HSE06 run on InLiF4 (Pbcn) finished: calculated band gap = 6.64 eV
r2SCAN run on Ca3IrO6 (R-3) finished: shear modulus = 48 GPa, Young's modulus = 125 GPa
r2SCAN run on PdNiGe2 (Pmc21), (111) slab, without spin polarization finished: surface energy = 1.26 J/m2
r²SCAN+rVV10 run on h-BN, (0001) slab finished: surface energy = 0.21 J/m2
r2SCAN run on layered Ti3Li2O7, (100) slab finished: surface energy = 0.76 J/m2
G0W0 from r²SCAN (with r²SCAN's spin-orbit coupling added) run on SrO2 (Pnma) finished: calculated least direct gap by G0W0 with spin-orbit coupling = 5.89 eV, calculated excess of the least direct gap over the band gap by G0W0 with spin-orbit coupling = 0.03 eV
the study of a defect (r²SCAN+rVV10, against HSE06's band edges) run on ordered Cd0.5Zn0.5Te (I-42d), copper replacing zinc (Cu_{Zn}) finished: defect's formation energy in mid-gap, under the growth that favours it = 0.04 eV
r2SCAN run on ScNa3F6 (R3) finished: volume = 13.3 Å³/atom; vs lab value: ScNa3F6 (P21/c): volume 13.20 Å³/atom (diffraction)